compound; space group; theory; average volume per atom [A^3/atom]; measured
TiRuO4 (titanium ruthenium oxide); C2/m; GGA-PBEsol; 12; -
B2 VRu; Pm-3m; GGA-PBEsol; 13; volume 13.50 Å³/atom (diffraction)